With r2SCAN, we obtain for MgTiSi₂O₇ (space group C2) a volume of 11 Å³ per atom.

With PBEsol, we obtain for D022 VPt₃ (space group I4/mmm) (+1.5% (100) biaxial strain) a D(E) averaged from about 0.2 eV below to about 0.2 eV above EF of 0.924 states/eV per atom, an average Fermi velocity of 3.158 10⁵ m/s, an electron spin polarization in an energy window around EF of 27.67 %, a maximum local spin moment of 0.570 μ_B, a strain energy of 6.286 meV per atom and an average in-plane stress (tensile positive) of 4.796 GPa. As measured, unstrained VPt3 (phase not stated) has an ordered moment of 1 μB (for V, 1.7 K, atomically ordered).

With PBEsol, we obtain for t-Te a volume of 32 Å³ per atom. Experimentally, Te (P3121) has a volume of 34.00 Å³/atom (diffraction).

Calculations on chalcopyrite ZnSnSb₂ with HSEsol+SOC yield a computed lowest direct band-gap energy E_dir of 0.350 eV. In experiments on it, the band gap is 0.4 eV.

Calculations on Ni₄CuAl₃ (space group P4/mmm) (at the lattice parameters of Ni₄AuAl₃) with MS-B86bl yield a D(E) averaged from about 0.2 eV below to about 0.2 eV above EF of 0.567 states/eV per atom.

Calculations on Bi₂Sb₂Se₃Te₃ (space group P2/m) with r2SCAN+D3(BJ) yield a cell parameter a of 7.250 Å, a b-axis lattice constant of 4.209 Å, a c-axis length of 10.36 Å, a ρ of 6.890 g/cm³, a mean nearest-neighbour distance of 2.914 Å and a β (conventional cell) of 102.5 degrees.

Calculations on VNiSi (space group Pnma) with TASK yield a D(E) averaged from about 0.4 eV below to about 0.4 eV above EF of 0.700 states/eV per atom.

Calculations on C₃H₂₀N₄O₁₀ (space group Fmm2) (external pressure of 3 GPa) with r2SCAN+D3(BJ) (remark: doubtful) yield a direction-averaged hole mass mh (harmonic mean) of 5.098 m_0.

Calculations on TiCoCu (space group I4mm) with mBEEF yield a computed band-gap energy of 0.0 eV.

Calculations on PbSiO₄ (space group F4̄3m) with r2SCAN (remark: without LO-TO splitting) yield a highest-frequency Γ mode without LO–TO splitting of 1055 cm-1.

With r2SCAN, we obtain for ScAl5B2N8 (space group P3m1) a direction-averaged hole mass mh (harmonic mean) of 1.123 m_0.

Calculations on VPb (space group P213) with PBEsol+DMFT yield a computed band-gap energy of 0.0 eV.